| Formula | Space group | Method | Result | experiment |
|---|---|---|---|---|
| Ag3O4 (silver(II,III) oxide) | #14 | r2SCAN | modulus of elasticity in shear 29.6 GPa; tensile modulus 79.2 GPa; Poisson's ratio ν 0.34; density 7.04 g cm⁻³; bulk modulus 71.8 GPa; Ranganathan–Ostoja-Starzewski anisotropy index 1.6 | - |
| Ca3RuO6 | P21/c | r2SCAN | average volume of calcium atoms by Bader partitioning 11.6 Å3; average volume of ruthenium atoms by Bader partitioning 9.2 Å3; average volume of oxygen atoms by Bader partitioning 13.7 Å3 | - |
| Cu3 Zn2 Zr1 | #194 | r2SCAN | plasma energy ħω_p 3.99 eV; Fermi-surface rms average of vF 4.35 ×10⁵ m/s; resistivity–mean free path product (ρλ) 14.7 ×10⁻¹⁶ Ω m²; minimum plasma frequency 3.64 eV; max. plasma freq. 4.16 eV; resistivity × MFP along the best axis 13.6 ×10⁻¹⁶ Ω m² | - |
| Ga1 Ge1 Pt6 | #121 | r2SCAN | dNN(Pt–Ge) 2.49 Å; dNN(Pt–Ga) 2.55 Å | - |
| Pd6SnSb | P4/mmm | r2SCAN | Pd 4d orbital occupancy per atom 9.4; centroid of the occupied Pd 4d PDOS (EF = 0) -3.15 eV; Sn 5s orbital occupancy per atom 1.4; centroid of the occupied Sn 5s PDOS (EF = 0) -8.04 eV; Sn 5p orbital occupancy per atom 2.4; centroid of the occupied Sn 5p PDOS (EF = 0) -4.62 eV | - |
| CeSI (cerium sulfide iodide) | #61 | r2SCAN+rVV10 | volume per atom 31 Å^3/atom | volume = 30.90 Å³/atom (diffraction) |
| Ca1 F6 Li1 Tl1 | #102 | r2SCAN | ⟨q_Bader⟩(Li) 0.93 e; ⟨q_Bader⟩(Tl) 1.94 e; ⟨q_Bader⟩(Ca) 1.69 e; ⟨q_Bader⟩(F) -0.76 e | - |
| Ba1 Cu1 La1 Te3 | #11 | r2SCAN+rVV10 | DOS effective mass md* of the conduction band 0.70 m_0; effective density of states for electrons at T = 300 K 1.5e+19 cm^-3; gap to the next-higher conduction band 0.41 eV; valence-band hole effective mass 1.1 m_0; mdh* 3.0 m_0; valence band effective density of states Nv at 300 K 1.3e+20 cm^-3 | - |